Simulation summary

At the HSE06 level, CoPt7 (Fm-3m) shows a largest spin moment on one atom of 2.518 μB.
According to r²SCAN, Ge7Si5C2 (R3m) has a density of states within about 0.4 eV of the Fermi level of 0.073 states/eV per atom.
In the lab, unstrained CaSe (Fm-3m) shows a smallest direct gap of 4.9 eV. At the r²SCAN level, calcium selenide (R3m) (on the lattice of SrSe) shows a computed smallest direct gap of 2.862 eV.
At the r²SCAN+SOC level, MgHgC4N4S4 (I-4) shows an energy of formation of -0.12 eV/atom.
Experimentally, ZnS (F-43m) has an electronic permittivity of 5.07 (zincblende) and a refractive index of 2.368 (sphalerite, visible). Experimentally, ZnS (wurtzite, P63mc) has a size of the birefringence of 0.004 (single crystal, at 1400 nm). According to r²SCAN+D3(BJ)-ATM, zinc-blende ZnS (F-43m) has a mean electronic relative permittivity of 5.432, a long-wavelength refractive index (mean over directions) of 2.331 and a birefringence (extraordinary less ordinary index) of 0.000.
At the optB86b-vdW level, MgAgAs-type PtTiGe (+3% biaxial strain in the (110) plane) shows a volume of 18.3 Å³/atom.
According to MS2, In5Tl3S4 (P3m1) (remark: doubtful: it includes the strain energy of another functional's geometry) has an energy of formation of -0.26 eV/atom.
At the GGA-PBEsol level, IrLaSiP (P4/nmm) shows a lowest optical phonon at the zone centre (negative if imaginary) of 71.07 cm⁻¹, a resistivity from phonons at 300 K (in the basal plane) of 39.52 μΩ cm, a resistivity from phonons at 300 K (along c) of 30.33 μΩ cm, an electron-phonon coupling constant λ of 0.392 and an electrons' mean free path at 300 K of 6.260 nm.